DFT results

PBEsol gives a nanosheet of MoReS$_4$ (ε$_{biax}$ = -1.5% in plane) a mean nearest-neighbour distance of 2.374 Å, a thickness between the outermost atoms of 3.340 Å, a shortest S–neighbor distance in the first coordination shell of 2.361 Å and a maximum first-shell bond length around sulfur of 2.430 Å. PBEsol predicts that orthorhombic In$_3$AsSb$_2$ (Imm2) ((001) in-plane biaxial strain of +2.25%, no out-of-plane cell relaxation) (remark: without LO-TO splitting) has a maximum zone-center phonon frequency (no LO-TO splitting) of 194 cm^-1. PBEsol predicts that 3C-Ag has an electronic density of states near the Fermi level (within about 0.2 eV) of 0.263 states/eV per atom, a ⟨v$_F$⟩ of 14.20 10⁵ m/s, a Hill shear modulus of 34.82 GPa, an isotropic Young's modulus in the Voigt–Reuss–Hill (VRH) scheme of 95.14 GPa, a C11 of 143.0 GPa and a C12 of 106.0 GPa. In experiments on it, the shear modulus is 30.3 GPa (293 K, isotropic aggregate), the Young's modulus is 81 GPa, the C11 is 124 GPa (A1, single crystal, 298 K, adiabatic) and the C12 is 93.4 GPa (A1, single crystal, 298 K, adiabatic). PBEsol predicts that B2 CoFe (Pm-3m) (-3% biaxial strain in the (001) plane) has a mean atomic volume of 11 Å³/atom. Measurements on unstrained CoFe (Pm-3m) find a volume of 11.66 Å³/atom (diffraction). PBE gives monoclinic SnPSe$_3$ (P2$_1$/c) (-1% [100] uniaxial strain) a lattice parameter a of 6.885 Å, a b lattice parameter of 7.881 Å, a lattice parameter c of 12.04 Å, a density of 4.741 g/cm^3, a mean nearest-neighbour distance of 2.353 Å and a shortest P–neighbor distance in the first coordination shell of 2.203 Å. Experiment gives SnPSe3 (P21/c) a = 6.808, b = 7.682, c = 11.667 Å (single crystal, 293 K, single-crystal X-ray diffraction, on the paper's own axes). Experiment gives unstrained SnPSe3 (P21/c) a density of 5.056 g/cm³ (single crystal, calculated from X-ray cell). optB88-vdW predicts that rhombohedral Hf$_3$SSe$_5$ (R3) (+1% (0001) biaxial strain) has a mean atomic volume of 26 Å³/atom. LDA gives ScYAl2O6 (P-3m1) (at 5 GPa) an average electron effective mass of 0.46 m_e. PBEsol predicts that Fe7Co4Ni3 (P4/mmm) has a mean atomic volume of 11 Å³/atom.